First-principles data

compound & space group & case & experiment & method & remark & average volume per atom [Å^3/atom] \\
\hline
Hf-V compound Hf$_2$V & P$\bar{3}$m1 & ε$_{biax}$ = +1% in the (0001) plane & - & SevenNet-0 (machine-learned potential) & doubtful: it relaxed to a cell whose proportions differ from the given one's by over 8% & 19.6 \\
CSi2O6 & C2 & - & - & DFT (PBEsol) & - & 10.3 \\
Ag-Cu-Sn compound Ag$_2$CuSn & Pm & ε$_{biax}$ = +1.2% in the (001) plane & - & DFT (r2SCAN) & - & 17.4 \\
W-Mo compound WMo$_2$ & Fmmm & +4.5% axial strain in the [001] direction & - & PET-OMat-S (machine-learned potential) & - & 16.2 \\
Sc$_2$LaAlO$_6$ (scandium lanthanum aluminum oxide) & R3 & - & - & DFT (PBE) & - & 12.2 \\
Ti7NiSi8 & Cm & -3% biaxial strain in the (001) plane & - & DFT (PBE) & - & 14.4 \\
hcp Ag & P6$_3$/mmc & - & volume 17.81 Å³/atom (diffraction) & DFT (r2SCAN) & - & 17.3 \\
B$_2$PN & P$\bar{4}$m2 & ε$_{biax}$ = -2.4% in the (001) plane & - & PBE+D3 & - & 8.3 \\
Sr2SnTiO6 & Amm2 & - & - & SevenNet-l3i5 (machine-learned potential) & - & 13.2 \\
ordered InSe$_{0.25}$S$_{0.75}$ & Pm & - & - & DFT (LDA) & - & 23.0 \\
SrTiO3 & Amm2 & at 3 GPa & SrTiO3 (Pm-3m) at ambient pressure: volume 11.91 Å³/atom (diffraction) & DFT (PBE) & - & 12.0 \\
Li$_2$BiAsF$_{12}$ & P$\bar{1}$ & +1% axial strain in the [001] direction & - & DFT (PBE) & - & 14.0 \\
Si7C6Ge & Cm & - & - & GFN1-xTB (tight binding) & - & 13.0 \\
MnP-type NiGe & - & -0.8% axial strain in the [100] direction & unstrained NiGe (Pnma): volume 13.40 Å³/atom (diffraction) & DFT (PBEsol) & - & 13.1 \\
MgZnO2 & R-3m & - & - & DFT (PBE) & - & 9.9 \\
SiGe3 & P-4m2 & - & - & revPBE & - & 23.2 \\
ordered In$_{0.75}$Ga$_{0.25}$ & Cmmm & - & - & DFT (PBEsol) & - & 23.7 \\
Co-Cu-Al compound CoCuAl$_2$ & Cmme & ε$_{biax}$ = +1.5% in the (001) plane & - & EAM (force field) & doubtful: it relaxed to a cell whose proportions differ from the given one's by over 8% & 14.4 \\
Mg$_2$TiSnO$_6$ (magnesium titanium tin oxide) & R3 & ε$_{biax}$ = -1.2% in the (10$\bar{1}$0) plane & - & DFT (PBEsol) & - & 10.6 \\
W-Mn-Pt compound W$_3$Mn$_3$Pt$_2$ & P$\bar{6}$m2 & ε$_{biax}$ = +1.5% in the (11$\bar{2}$0) plane & - & DFT (PBEsol) & - & 14.0 \\
LaY3N4 & Cmmm & +2% biaxial strain in the (001) plane & - & PET-OMAD-S (machine-learned potential) & - & 15.7 \\
Na$_2$TaNbO$_6$ (sodium tantalum niobium oxide) & R3 & ε$_{biax}$ = -2% in the (0001) plane & - & DFT (PBE) & - & 12.9 \\
SrCaO2 & P4/mmm & - & - & DFT (r2SCAN) & - & 15.6 \\
HgZnS2 & R3m & +1% biaxial strain in the (0001) plane & - & Stillinger-Weber (force field) & - & 22.5 \\